Computed values

monoclinic Zn2As3I (C2/c, #15) by MS2 (remark: doubtful: it includes the strain energy of another functional's geometry) → E_form -0.22 eV/atom
SbAsNb2O8 (Pm) by PBE+D3(BJ) → E_form -2.01 eV/atom
cubic KRbAgAlF6 (F-43m, #216) by LDA → E_form -2.96 eV/atom
AuCu2Sn (Cmcm) by PBEsol → E_form -0.06 eV/atom
HfZrVRe3 (P63mc) by PBE → E_form -0.40 eV/atom
CoSbS (P213) by PBE → E_form -0.36 eV/atom
Sc3Al2N5 (C2/m) by PBE (remark: doubtful: it includes the strain energy of another functional's geometry) → E_form -1.76 eV/atom
monoclinic Ta2Nb2As4Sb3P (Cm, #8) by PBEsol → E_form -0.42 eV/atom
cubic Ag6AsPO8 (P23, #195) by MACE-MPA-0 (machine-learned potential) → E_form -0.98 eV/atom
monoclinic Ca4F6BrCl (Pm, #6) by PET-MAD-S 1.6 (machine-learned potential) → E_form -3.81 eV/atom
orthorhombic Ca2MgPdZn (Imm2, #44) by PBEsol → E_form -0.41 eV/atom
BaAlBTiO6 (R3) by PBE → E_form -2.85 eV/atom
hexagonal YGa2 (P6/mmm, #191) by optB88-vdW (remark: doubtful: it includes the strain energy of another functional's geometry) → E_form -0.67 eV/atom; vs observed: formation enthalpy = -204.3 kJ/mol (powder, high-temperature direct synthesis calorimetry)
rhombohedral YBiI6 (R3, #146), nanosheet, 1 layer by PBE+D3(BJ) → E_form -1.19 eV/atom
ZrSnTi2Se8, nanosheet by PBE → E_form -0.93 eV/atom
rhombohedral ordered In0.5Ga0.5S (R3m, #160), nanosheet, 1 layer by PET-MAD-S 1.6+D3(BJ) (machine-learned potential) → E_form -0.71 eV/atom
monoclinic Pt3S2Se4 (C2/m, #12), nanosheet, 1 layer by PBE+D3(BJ) → E_form -0.25 eV/atom
trigonal TlGaSeTe (P3m1, #156) by PET-OMat-S+D3(BJ) (machine-learned potential) → E_form -0.22 eV/atom
Cu4In3AlO8 (P2/m) by SevenNet-0 (machine-learned potential) → E_form -1.36 eV/atom
TlBiSeTe (R3m) by PBEsol → E_form -0.34 eV/atom
Y2ScAlN4 (I4/mmm) by r2SCAN → E_form -1.63 eV/atom
rhombohedral ordered ZnS0.6Se0.4 (R3m, #160) by PET-MAD-S 1.6 (machine-learned potential) → E_form -0.95 eV/atom
gamma-Si3N4 (Fd-3m) by PET-OMat-S+D3(BJ) (machine-learned potential) → E_form -1.19 eV/atom; vs observed: formation enthalpy = -776 kJ/mol (powder, oxide melt drop solution calorimetry)
gamma-TiAl (P4/mmm) by PBE (remark: doubtful: it includes the strain energy of another functional's geometry) → E_form -0.40 eV/atom; vs observed: formation enthalpy = -72.7 kJ/mol